First-principles data

With rigid-ion Morse (force field), we obtain for MgZn5O6 (R3) a bulk modulus K of 145 GPa.
With DFT (PBE), we obtain for Nb$_2$AsP (Imm2) (ε$_{biax}$ = +2% in the (001) plane) (remark: doubtful) an electronic density of states near the Fermi level (within about 0.2 eV) of 0.184 states/eV per atom.
With DFT (PBE), we obtain for HfSnS$_4$ (C2/c) a configurational energy (I$\bar{4}$m2 ordering taken as zero) of -11.67 meV per atom and a directional harmonic mean hole mass ⟨1/m$_h$*⟩⁻¹ of 1.855 m0.
With DFT-LDA, we obtain for Cs$_2$CdS$_2$O$_6$ (R$\bar{3}$m) (at 3 gigapascals) an atomic volume of 15.6 A^3/atom.
Calculations on Li$_3$CrS$_4$ (P$\bar{4}$3m) with DFT (PBEsol) yield an electronic density of states near the Fermi level (within about 0.2 eV) of 0.459 states/eV per atom, a spin polarization near E$_F$ of 100 %, a G$_H$ of 5.23 GPa, an isotropic Young's modulus in the Voigt–Reuss–Hill (VRH) scheme of 13.77 GPa, a c$_{11}$ of 31.12 GPa and a c$_{12}$ of 3.08 GPa.
With DFT (PBE), we obtain for In$_2$GaAlO$_6$ (P$\bar{6}$m2) (uniaxial strain ε = +0.8% along [0001]) a static dielectric constant κ of 12.1.
Calculations on AlAsO4 (I-4) (-3% uniaxial strain along [001]) with GW (G0W0 from PBE) yield a calculated minimum vertical band gap of 7.720 eV.
With DFT (PBEsol), we obtain for Sr$_2$CaWO$_6$ (Fm$\bar{3}$m) an E$_{form}$ of -2.83 eV/atom.
Calculations on Li$_2$GeS$_3$ (Cmc2$_1$) with MACE-MPA-0+D3(BJ) (machine-learned potential) yield a G$_H$ of 15.66 GPa, an isotropic Young's modulus in the Voigt–Reuss–Hill (VRH) scheme of 41.50 GPa, a Poisson's ratio (Voigt–Reuss–Hill average) of 0.325, a longitudinal sound speed in the polycrystalline material of 4.855 km/s, a speed of sound (shear waves, polycrystal) of 2.471 km/s and a Θ$_D$ (elastic) of 305.2 K.
Measurements on SiS2 (Ibam) find a density of 2020 kg/m³, or 2.02 g/cm³ (298 K). Calculations on SiS2 (P63/mmc) with PBE+D3(BJ) yield a crystallographic density D$_x$ of 2.925 g/cm^3, a nearest-neighbor distance averaged over all atoms of 2.359 Å, a lattice parameter a of 3.212 Å, a c of 11.72 Å and a min. NN distance for Si of 2.359 Å.
Calculations on LaTl3 (Pm-3m) (on the lattice of LaIn3) with LDA+SOC yield an electronic density of states near the Fermi level (within about 0.2 eV) of 0.551 states/eV per atom.
With DFT (PBE), we obtain for LaAlTa$_2$Se$_8$ (C2) (remark: doubtful: the gap is so narrow that the bands may be inverted) a directional harmonic mean hole mass ⟨1/m$_h$*⟩⁻¹ of 0.280 m0.
As measured, FeAl (Pm-3m) has a volume of 12.32 Å³/atom (diffraction). With MACE-MPA-0 (machine-learned potential), we obtain for FeAl (Pm$\bar{3}$m) an atomic volume of 11.7 A^3/atom.
Calculations on Nb$_2$Mo$_4$IrPt (Pm) with DFT-LDA (remark: without LO-TO splitting) yield a highest phonon wavenumber at q = 0 (without LO–TO splitting) of 308 cm^-1.
Calculations on Al2PAs (R3m) (-1.2% biaxial strain in the (0001) plane) with DFT (PBEsol) (remark: without LO-TO splitting) yield a highest phonon wavenumber at q = 0 (without LO–TO splitting) of 423 cm^-1.
Calculations on MgI$_2$ (R$\bar{3}$m) with vdW-DF (remark: without LO-TO splitting) yield a highest phonon wavenumber at q = 0 (without LO–TO splitting) of 271 cm^-1.